rock-salt YS (Fm-3m) by PET-OMat-S (machine-learned potential) => bulk modulus B0 92 GPa; vs expt.: bulk modulus 96.95 GPa
CuTe (P63/mmc) by DFT-r2SCAN => D(E) averaged from about 0.4 eV below to about 0.4 eV above EF 0.325 states/eV per atom
CsCl-type ScRu, under biaxial strain of +1.5% in the (001) plane by DFT-PBE => volume 16.9 Å^3/atom; vs expt.: unstrained ScRu (Pm-3m): volume 16.43 Å³/atom (diffraction)
CuO2 (Fd-3m) by vdW-DF2 (remark: doubtful) => formation energy -0.20 eV per atom
Fe3AlH (Pm-3m), uniaxial [110] strain of -1.6% by DFT (LDA) => D(E) averaged from about 0.2 eV below to about 0.2 eV above EF 0.995 states/eV per atom, spin polarization near the Fermi level -55.63 %, maximum site-projected spin moment 1.970 μ_B
NbCrAlC (P-6m2), +0.8% biaxial strain in the (11-20) plane by MS2 => D(E) averaged from about 0.2 eV below to about 0.2 eV above EF 0.556 states/eV per atom
ordered Mo0.25W0.75S2 (Imm2), under biaxial strain of +0.8% in the (001) plane by PBE+D3(BJ) => volume 17.6 Å^3/atom
ordered Hg0.5Zn0.5S (P3m1), under biaxial strain of +0.5% in the (10-10) plane by DFT-PBEsol => volume 22.3 Å^3/atom
Ir4GeSi3 (Pmc21) by DFT-PBE (remark: doubtful) => D(E) averaged from about 0.4 eV below to about 0.4 eV above EF 0.399 states/eV per atom
NbZrO4 (P4/nbm) by DFT-PBE (remark: doubtful) => D(E) averaged from about 0.4 eV below to about 0.4 eV above EF 0.568 states/eV per atom
ordered Sn0.25Si0.75 (Fmm2), uniaxial [001] strain of +3% by GFN1-xTB (tight binding) => volume 25.7 Å^3/atom
AlBN2 (P3m1) by DFT-HSE06 => computed min. direct gap 6.311 eV